Calculated properties

## NaLaZr₂O₆ (I-42m), +1.5% biaxial strain in the (001) plane
DFT-PBE results
atomic volume: 14.1 Å³ per atom

## AgAu3S2 (C2/m)
PBE+D3(BJ) results
theoretical energy gap: 0.20 eV

## NbMo₂ (Fmmm)
PW91 results
DOS within ~0.2 eV of EF: 0.554 states/eV per atom
Fermi-surface average of vF: 7.599 10⁵ m/s

## LiInO₂ (P4/mmm), at 20 GPa
rev-vdW-DF2 results
remark: without LO-TO splitting
highest Γ-point phonon frequency: 775 cm-1

## MoReTe₄ (P-6m2), at 8 GPa
optB88-vdW results
DOS within ~0.2 eV of EF: 0.583 states/eV per atom

## ZrTiGe2Si2 (F222)
DFT (r2SCAN) results
DOS within ~0.2 eV of EF: 0.325 states/eV per atom

## alpha-BiB3O6 (C2), +2.25% biaxial strain in the (100) plane, other dimensions held
hybrid DFT (HSE06) results
theoretical energy gap: 5.23 eV
experiment: unstrained BiB3O6 (C2): band gap 4.55 eV (single crystal)

## NiCu₂Be (P4/mmm)
PW91 results
theoretical energy gap: 0.00 eV